DFT results

KF (Fm-3m)
functional: PBE
mass per unit volume: 2.422 g/cm3
mean NN distance: 2.711 Å
cell length a: 5.421 Å
mean bond length between the K site and its 6 nearest neighbours: 2.711 Å
experiment: density 2.48 g/cm³ (carobbiite), a = 5.34 Å (rock-salt, powder X-ray diffraction)

trigonal ZnGeN2 (P3m1, #156)
functional: PBE
mass per unit volume: 5.751 g/cm3
mean NN distance: 1.893 Å
cell length a: 3.214 Å
lattice parameter c: 5.358 Å
shortest interatomic distance involving Zn: 1.987 Å

anatase TiO2 (I41/amd)
functional: PBE
mass per unit volume: 3.777 g/cm3
mean NN distance: 1.948 Å
cell length a: 3.803 Å
lattice parameter c: 9.712 Å
shortest interatomic distance involving Ti: 1.948 Å
experiment: density 3.84 g/cm³ (anatase), a = 3.8, c = 9.5 Å (anatase)

rhombohedral CuSbS2 (R3m, #160)
functional: PBE
mass per unit volume: 4.571 g/cm3
mean NN distance: 2.388 Å
cell length a: 3.829 Å
lattice parameter c: 21.41 Å
mean first-shell distance at the S site: 2.275 Å
experiment: CuSbS2 (orthorhombic, Pnma): density 4.98 g/cm³

α-Ge
functional: r2SCAN
mass per unit volume: 5.279 g/cm3
mean NN distance: 2.457 Å
cell length a: 5.675 Å
mean bond length between the Ge site and its 4 nearest neighbours: 2.457 Å
experiment: density 5.323 g/cm³ (cubic, 298 K), a = 5.66 Å (298 K)

gamma-Y2Si2O7 (P21/c, #14)
functional: PBEsol
mass per unit volume: 4.073 g/cm3
mean NN distance: 1.746 Å
cell length a: 4.710 Å
lattice parameter b: 10.81 Å
lattice parameter c: 5.569 Å
conventional-cell β: 95.99 °
experiment: density 4.04 g/cm³ (γ, theoretical (X-ray) density)

Co3PbC (Pm-3m)
functional: PBE
mass per unit volume: 11.08 g/cm3
mean NN distance: 2.112 Å
cell length a: 3.901 Å
mean bond length between the Pb site and its 12 nearest neighbours: 2.758 Å

cubic AlN (F-43m, #216)
functional: LDA
mass per unit volume: 3.305 g/cm3
mean NN distance: 1.884 Å
cell length a: 4.351 Å
mean bond length between the N site and its 4 nearest neighbours: 1.884 Å
experiment: a = 4.36 Å (zincblende); AlN (P63mc): density 3.3 g/cm³ (ceramic, AlN > 97%)

orthorhombic Ag2TaRu (Imm2, #44), under an applied pressure of 3 GPa
functional: PBEsol
mass per unit volume: 13.35 g/cm3
mean NN distance: 2.735 Å
mean bond length between the Ru site and its 10 nearest neighbours: 2.786 Å

CaFeO2 (P4/mmm)
functional: PBEsol
mass per unit volume: 4.691 g/cm3
mean NN distance: 2.034 Å
cell length a: 3.780 Å
lattice parameter c: 3.169 Å
mean bond length between the Fe site and its 4 nearest neighbours: 1.890 Å
experiment: a = 3.891, c = 3.354 Å (diffraction)

trigonal Ga5InAs5Sb (P3m1, #156)
functional: LDA
mass per unit volume: 5.548 g/cm3
mean NN distance: 2.463 Å
cell length a: 4.058 Å
lattice parameter c: 20.14 Å
mean bond length between the As site and its 4 nearest neighbours: 2.483 Å

tetragonal VZnSm2O6 (P4/mmm, #123)
functional: PBEsol
mass per unit volume: 7.508 g/cm3
mean NN distance: 2.020 Å
cell length a: 3.814 Å
lattice parameter c: 7.801 Å
mean bond length between the Sm site and its 12 nearest neighbours: 2.725 Å